DFT results

1. GeNiPtSi (Pm): r²SCAN density of electronic states g(E) within roughly 0.2 eV on either side of the Fermi level 0.250 states/eV per atom
2. ditantalum nitride (Ta$_{2}$N) (P-3m1), [0001] axis strained uniaxially by -2.4%: PBEsol density of electronic states g(E) within roughly 0.2 eV on either side of the Fermi level 0.357 states/eV per atom, Fermi velocity averaged over the Fermi surface 6.793 10⁵ m/s, total energy per atom referenced to zero strain 6.961 meV/atom, uniaxial stress σ (positive in tension) -7.396 GPa
3. IrCo2 (P-3m1), -2.4% uniaxial strain along [0001]: PBE (remark: not the ground state) density of electronic states g(E) within roughly 0.2 eV on either side of the Fermi level 1.299 states/eV per atom, Fermi velocity averaged over the Fermi surface 3.301 10⁵ m/s, spin polarization near the Fermi level -16.11 %, maximum site-projected spin moment 1.614 Bohr magnetons
4. As$_{3}$Mg$_{3}$V$_{2}$ (R32): PBEsol density of electronic states g(E) within roughly 0.2 eV on either side of the Fermi level 0.449 states/eV per atom, spin polarization near the Fermi level -9.23 %, maximum site-projected spin moment 1.946 Bohr magnetons
5. vanadium dioxide(R): PBEsol density of electronic states g(E) within roughly 0.2 eV on either side of the Fermi level 0.780 states/eV per atom
6. nickel oxide (NiO) (P4$_{2}$/mnm): PBE density of electronic states g(E) within roughly 0.2 eV on either side of the Fermi level 0.921 states/eV per atom, spin polarization near the Fermi level -54.22 %, maximum site-projected spin moment 1.429 Bohr magnetons; vs experiment: NiO (rhombohedrally distorted rocksalt, antiferromagnetic, Fm-3m): ordered moment = 1.9 μB (for Ni, 7.7 K, neutron powder diffraction)
7. Al$_{6}$Co (I4/mmm): PBEsol density of electronic states g(E) within roughly 0.2 eV on either side of the Fermi level 0.430 states/eV per atom
8. Ru2CoNiPt4 (R-3m): WC density of electronic states g(E) within roughly 0.2 eV on either side of the Fermi level 1.517 states/eV per atom, spin polarization near the Fermi level -14.40 %, maximum site-projected spin moment 1.651 Bohr magnetons